* NaCl-type AgCl, -1.5% uniaxial deformation along [110]: DFT-LDA m_e* 0.25 m0; vs experiment: unstrained AgCl (Fm-3m): electron mass 0.43 m_e
* Ni3GeO5 (space group P4/nmm, tetragonal): r2SCAN meta-GGA calculated E_g sampled on the k-grid (possibly larger than the full-zone gap, set to 0 when less than 0.1 eV) 1.67 eV
* tantalum niobium vanadium oxide (Ta2NbVO10) (space group Pm, monoclinic): HSE06 hybrid DFT calculated min. direct gap 3.017 eV
* Zn3SeTe2 (space group Imm2, orthorhombic): PET-MAD-S 1.6 (machine-learned potential) bulk elastic modulus 50 GPa
* GeSiN2O (space group Cm, monoclinic), ε_biax = -2.25% in the (100) plane: GGA-PBEsol cell volume per atom 12.4 A^3/atom
* ordered Ta0.5Nb0.5N (space group P-6, hexagonal): PET-OMat-S (machine-learned potential) modulus of rigidity (Hill average) 169.6 GPa, Young's modulus (Voigt–Reuss–Hill average) 429.4 GPa, elastic constant C11 503.2 GPa, elastic constant C12 215.4 GPa, elastic constant C13 173.1 GPa, elastic constant C33 627.9 GPa
* W6FeNi intermetallic (space group Pm-3, cubic): GGA-PBE enthalpy of formation 0.13 eV per atom
* vanadium oxide (VO2) (space group I4/mmm, tetragonal): DFT-LDA net magnetization 0.24 μB per atom
* cubic perovskite KCdF3: WC calculated min. direct gap 4.402 eV
* Mg (space group Fm-3m): r2SCAN meta-GGA bulk elastic modulus 40 GPa; vs experiment: Mg (P63/mmc): bulk modulus 35.6 GPa (experimental value quoted from the AIP Handbook)
* Mg2HgSeTe2 (space group I-4m2, tetragonal): PET-OMAD-S (machine-learned potential) (remark: without LO-TO splitting) maximum zone-center phonon frequency (no LO-TO splitting) 271 cm⁻¹
* MoRe (space group Cmmm): r2SCAN meta-GGA (remark: doubtful: it includes the strain energy of another functional's geometry) energy relative to the Cmm2 phase -24.54 meV/atom
* ordered Mg0.6Cd0.2Hg0.2S0.2Se0.8 (space group Pm, monoclinic), ε_biax = -1.2% in the (001) plane: HSE06@PBE calculated min. direct gap 1.551 eV
* Ge5Si (space group Imm2, orthorhombic), ε_biax = +1.5% in the (001) plane: Tersoff (force field) (remark: without LO-TO splitting) maximum zone-center phonon frequency (no LO-TO splitting) 420 cm⁻¹
* Au2In2Bi intermetallic (space group P3m1, trigonal): revPBE electronic density of states near the Fermi level (within about 0.2 eV) 0.419 states/eV per atom
* praseodymium iron germanide (PrFe2Ge2) (space group I4/mmm, tetragonal): GGA-PBEsol (remark: doubtful) net magnetization 0.31 μB per atom; vs experiment: saturation moment per atom 0.6 μB (in a saturating field, along c, 2 K, SQUID magnetisation at 55 kOe)
* indium lead silicide (InPbSi) (space group P63/mmc, hexagonal): GGA-PBE cell volume per atom 25.3 A^3/atom
* strontium lead titanium oxide (SrPbTi2O6) (space group I-42m, tetragonal): MACE-MPA-0 (machine-learned potential) (remark: without LO-TO splitting) maximum zone-center phonon frequency (no LO-TO splitting) 773 cm⁻¹
* Cs2FI (space group P4/mbm, tetragonal): rSCAN cell volume per atom 41.5 A^3/atom
* gallium aluminum nitride (GaAl2N3) (space group P3m1, trigonal), +3% uniaxial deformation along [0001]: SevenNet-0 (machine-learned potential) strain energy 10.57 meV/atom, uniaxial stress (+ tensile, − compressive) 10.26 GPa
* chromium iron cobalt nitride (CrFeCo2N4) (space group Cm, monoclinic), ε_biax = -0.5% in the (001) plane: r2SCAN meta-GGA cell volume per atom 9.5 A^3/atom
* ordered Ga0.5Al0.5Sb (space group Cm, monoclinic), +2.4% uniaxial deformation along [100]: GGA-PBEsol distance from gallium to the furthest atom in its first coordination sphere 2.689 angstrom, average strain perpendicular to the loading direction -0.503 %
* La3RuAl2O9 (space group P4/mmm): SevenNet-l3i5 (machine-learned potential) bulk elastic modulus 187 GPa
* YScAl2N4 (space group P4/mmm): DFT-LDA calculated min. direct gap 0.344 eV